Simulation summary

We ran r2SCAN on Cd$_3$Co$_2$Ni in P4/mmm, no. 123 (in the NiCo$_2$Al$_3$ lattice) and found that its net spin moment is 0.33 μB/atom. When CoMoNb$_2$ in P4/mmm, no. 123 (+1.2% strain applied along the [001] axis) is calculated with LDA, the net spin moment is 0.00 μB/atom. When IrBaSiO$_6$ in P312, no. 149 is calculated with PBEsol, the net spin moment is 0.14 μB/atom. We ran PBEsol on CuSO4 in I-4 and found that its net spin moment is 0.17 μB/atom. We ran TASK on CuCrO2 in Cmcm (at 4.5 GPa) and found that its net spin moment is 0.00 μB/atom. Experimentally, unstrained FePt (P4/mmm) has a net moment of 1.7 μB/atom. We ran r2SCAN on L10 iron platinum (+3% strain applied along the [100] axis) and found that its net spin moment is 1.82 μB/atom. When GaMn$_2$Si in Cmmm, no. 65 is calculated with LDA, the net spin moment is 0.91 μB/atom. We ran sX-LDA on NiCs$_2$F$_5$ in P4/mmm, no. 123 (-3.6% strain along [001], no Poisson relaxation) and found that its net spin moment is 0.00 μB/atom.